Calculated properties

According to HSE06@PBE, CaSrZr2O6 (Amm2) has a theoretical band-gap energy of 5.46 eV. According to GGA-PBEsol, ScIn2AlO6 (R3) (+1% uniaxial strain along [1-100]) has a strain-induced change in total energy of 0.762 meV/atom and a stress along the uniaxial loading direction (positive for tension) of 2.342 GPa. According to PET-OMat-S (machine-learned potential), InGaAl2O6 (R3) ((0001) in-plane biaxial strain of -0.8%) has a strain-induced change in total energy of 1.836 meV/atom and an average of the two in-plane principal stresses (tension taken as positive) of -3.678 GPa. At the revPBE+D3(BJ) level, PbSiCl6 (C2) shows a theoretical band-gap energy of 3.42 eV. At the GGA-PBEsol level, alpha-GaPO4 (P3121) shows an a-axis length of 4.924 Å, a cell length c of 11.11 Å, a density ρ of 3.518 g/cm3 and a nearest-neighbor distance averaged over all atoms of 1.588 Å. In the lab, GaPO4 (P3121) shows a = 4.9, c = 11.05 Å (single crystal) and a density of 3.57 g/cm³ (α-quartz homeotype, single crystal, 298 K). According to GGA-PBEsol, Pb2SiC (Cm) has a DOS within ~0.2 eV of EF of 0.368 states/eV per atom. According to r²SCAN, Ni2Cu3Al3 (C2/m) (-1.5% biaxial strain in the (010) plane) has a DOS within ~0.2 eV of EF of 0.323 states/eV per atom. At the MACE-MPA-0 (machine-learned potential) level, IrRu3 (Cmmm) (at 4 GPa) shows a volume per atom of 14.4 Å³/atom.